Calculated properties

Calculations on rock salt GeC (space group Fm-3m, #225) (-3% equibiaxial strain in (001)) with GFN1-xTB (tight binding) (remark: without LO-TO splitting) yield a top zone-centre optical mode of 62 cm-1. With SevenNet-0+D3(BJ) (machine-learned potential), we obtain for ordered MgS$_{0.8}$Se$_{0.2}$ (space group Imm2, #44) (remark: without LO-TO splitting) a top zone-centre optical mode of 352 cm-1. With SevenNet-l3i5 (machine-learned potential), we obtain for Mg$_{3}$CuS$_{4}$ (space group P-6m2, #187) (remark: without LO-TO splitting) a top zone-centre optical mode of 339 cm-1. Calculations on Zr6C5 (space group C2/m) with PET-OMAD-S (machine-learned potential) (remark: without LO-TO splitting) yield a top zone-centre optical mode of 633 cm-1. With MACE-MPA-0 (machine-learned potential), we obtain for ordered Na$_{0.5}$Li$_{0.5}$CuSe (space group P4mm, #99) (-1.5% uniaxial deformation along [001]) (remark: without LO-TO splitting) a top zone-centre optical mode of 200 cm-1. With r2SCAN+D3(BJ)-ATM, we obtain for beta-H$_{2}$CdO$_{2}$ (-1% uniaxial deformation along [0001]) (remark: without LO-TO splitting) a top zone-centre optical mode of 3778 cm-1. Experimentally, unstrained H2CdO2 (P-3m1) has a highest zone-centre phonon of 3607 cm⁻¹ (powder, infrared absorption). With PBE+D3(BJ), we obtain for Sb$_{2}$S$_{3}$ (space group Pnma, #62) (remark: without LO-TO splitting) a top zone-centre optical mode of 328 cm-1. With MEAM (force field), we obtain for D03 Fe$_{3}$Al (at p = 10 GPa) (remark: without LO-TO splitting) a top zone-centre optical mode of 367 cm-1. Calculations on rock-salt ZrN (space group Fm-3m) with DFT (LDA) (remark: without LO-TO splitting) yield a top zone-centre optical mode of 515 cm-1. Calculations on scheelite-type LuVO$_{4}$ (space group I4$_{1}$/a, #88) with DFT-PBEsol (remark: without LO-TO splitting) yield a top zone-centre optical mode of 825 cm-1. As measured, LuVO4 (I41/a) has a highest zone-centre phonon of 830 cm⁻¹ (Raman). With PET-MAD-S 1.6 (machine-learned potential), we obtain for Tl2SnGeCl6 (space group P4/mmm) (remark: without LO-TO splitting) a top zone-centre optical mode of 249 cm-1. With DFT-PBE, we obtain for ordered Ge$_{0.5}$Sn$_{0.5}$O$_{2}$ (space group P2$_{1}$/c, #14) (-0.8% equibiaxial strain in (001)) (remark: without LO-TO splitting) a top zone-centre optical mode of 753 cm-1. Calculations on Au$_{3}$Na$_{5}$O$_{4}$ (space group I4/mmm, #139) with MACE-MPA-0 (machine-learned potential) (remark: without LO-TO splitting) yield a top zone-centre optical mode of 542 cm-1. With DFT-PBE, we obtain for ordered Sc$_{0.25}$Ga$_{0.5}$Al$_{0.25}$N (space group P3m1, #156) (at p = 8 GPa) (remark: without LO-TO splitting) a top zone-centre optical mode of 780 cm-1. Calculations on ordered Zr$_{0.5}$Ti$_{0.5}$N (space group P4/mmm, #123) (+1% uniaxial deformation along [001]) with PET-OMat-S (machine-learned potential) (remark: without LO-TO splitting) yield a top zone-centre optical mode of 539 cm-1. Calculations on BaLiAgGeSe$_{4}$ (space group I-4, #82) (+3% uniaxial deformation along [001]) with DFT-r2SCAN (remark: without LO-TO splitting) yield a top zone-centre optical mode of 317 cm-1. Calculations on half-Heusler TiPtGe (space group F-43m, #216) (-1% equibiaxial strain in (111)) with DFT-PBEsol (remark: without LO-TO splitting) yield a top zone-centre optical mode of 255 cm-1. Calculations on ordered Ba$_{0.5}$Sr$_{0.5}$ZrO$_{3}$ (space group I-42m, #121) with SevenNet-0 (machine-learned potential) (remark: without LO-TO splitting) yield a top zone-centre optical mode of 768 cm-1. Calculations on NiAs-type SnCu (space group P63/mmc) (-3% uniaxial strain along [0001]) with DFT (LDA) (remark: without LO-TO splitting) yield a top zone-centre optical mode of 304 cm-1. With DFT-PBE, we obtain for LaYO$_{3}$ (space group P3m1, #156) (remark: without LO-TO splitting) a top zone-centre optical mode of 479 cm-1. Calculations on RuSi$_{2}$ (space group Fm-3m, #225) with DFT-PBEsol (remark: without LO-TO splitting) yield a top zone-centre optical mode of 269 cm-1. With PET-OMat-S (machine-learned potential), we obtain for HfV (space group P-6m2) (remark: without LO-TO splitting) a top zone-centre optical mode of 227 cm-1. With GFN1-xTB (tight binding), we obtain for wurtzite GaAs (+1.5% biaxial strain in (0001), no Poisson relaxation) (remark: without LO-TO splitting) a top zone-centre optical mode of 202 cm-1. When GaAs (P63mc) is measured, the highest zone-centre phonon is 267 cm⁻¹ (nanostructure, Raman scattering at room temperature). With DFT-PBE, we obtain for zinc-blende GaP (space group F-43m) (+2.4% biaxial strain in the (001) plane) (remark: without LO-TO splitting) a top zone-centre optical mode of 333 cm-1. Measurements on unstrained GaP (F-43m) find a highest zone-centre phonon of 364.8 cm⁻¹ (far-infrared ellipsometry). Calculations on tetragonal ZrO$_{2}$ (at p = 2 GPa) with rigid-ion Morse (force field) (remark: doubtful: this method may have relaxed the cell to another structure than the given one; without LO-TO splitting) yield a top zone-centre optical mode of 721 cm-1. In experiments on ZrO2 (tetragonal, P42/nmc) at ambient pressure, the highest zone-centre phonon is 648 cm⁻¹ (powder, Raman spectroscopy). With MACE-MPA-0 (machine-learned potential), we obtain for Li$_{2}$AgSb (space group Cmcm, #63) (remark: without LO-TO splitting) a top zone-centre optical mode of 348 cm-1. With DFT-r2SCAN, we obtain for ordered AlP$_{0.5}$As$_{0.5}$ (space group P3m1, #156) (remark: without LO-TO splitting) a top zone-centre optical mode of 470 cm-1. With DFT-PBE, we obtain for fluorite CaF$_{2}$ (remark: without LO-TO splitting) a top zone-centre optical mode of 307 cm-1. Experiment gives CaF2 (Fm-3m) a highest zone-centre phonon of 320 cm⁻¹ (fluorite, Raman spectroscopy). Calculations on ScIn2GaN4 (space group P3m1) (at 7.5 GPa) with DFT-PBE (remark: without LO-TO splitting) yield a top zone-centre optical mode of 686 cm-1. Calculations on ordered Sc$_{0.5}$Al$_{0.5}$N (space group P4/mmm, #123) with DFT-PBE (remark: without LO-TO splitting) yield a top zone-centre optical mode of 616 cm-1. With EAM (force field), we obtain for Au$_{4}$Ag (space group C2/m, #12) (remark: without LO-TO splitting) a top zone-centre optical mode of 145 cm-1. With DFT-PBE, we obtain for ordered In$_{0.5}$Al$_{0.5}$Sb (space group R3m, #160) (at p = 2 GPa) (remark: without LO-TO splitting) a top zone-centre optical mode of 312 cm-1.